DFT results

DFT (LDA) predicts that Mn4SeTe3 [Pmm2] (+5.4% shear strain between [100] and [001]) has a net spin moment of 0.0 μB per atom.

WC predicts that TiVO4 [Imm2, No. 44] has a net spin moment of 0.2 μB per atom.

DFT-HSE06 gives Sr2ZrRuO6 [I4/m, No. 87] (+3.6% biaxial strain in the (001) plane) a net spin moment of 0.2 μB per atom.

DFT (LDA) gives HfVO4 [Pmn21] a net spin moment of 0.2 μB per atom.

PW91 gives MnCoPt3Ni3 [P-4m2, No. 115] a net spin moment of 1.1 μB per atom.

DFT-r2SCAN gives B20 MnSi a net spin moment of 1.0 μB per atom. When MnSi (P213) is measured, the saturation moment per atom is 0.2 μB (magnetization measurement).

DFT-PBE gives Mn6RuPtC2 [P4/mmm, No. 123] (remark: doubtful) a net spin moment of 0.9 μB per atom.

DFT-PBEsol predicts that FePt2Ni9 [Cmmm, No. 65] has a net spin moment of 0.8 μB per atom.

optB88-vdW predicts that CdMnSe2 [C2/m, No. 12] (+1% biaxial strain in the (010) plane) has a net spin moment of 0.0 μB per atom.

DFT-r2SCAN predicts that CuCo2Ni [P-6m2, No. 187] has a net spin moment of 1.1 μB per atom.

DFT-PBEsol predicts that Sr2RuSnO6 [I4/m, No. 87] (+0.8% biaxial strain in the (001) plane) has a net spin moment of 0.2 μB per atom.

WC gives NiFe [C2/m, No. 12] (+1.6% uniaxial strain along [001]) a net spin moment of 1.6 μB per atom. Measurements on unstrained Fe0.5Ni0.5 (alloy, Fm-3m) find a saturation moment per atom of 1.65 μB (magnetisation).

HSEsol predicts that Mo3CrN4 [C2/m, No. 12] has a net spin moment of 0.0 μB per atom.

WC gives La2CoCuSb4 [P-4m2, No. 115] (+1.5% biaxial strain in the (001) plane) (remark: doubtful) a net spin moment of 0.1 μB per atom.

WC gives FeCo2NiB2 [Cm, No. 8] (+2% biaxial strain in the (010) plane) a net spin moment of 0.7 μB per atom.

RPBE predicts that Mn3AlC [Pm-3m, No. 221] has a net spin moment of 0.8 μB per atom. Experimentally, it has a saturation moment per atom of 0.756 μB.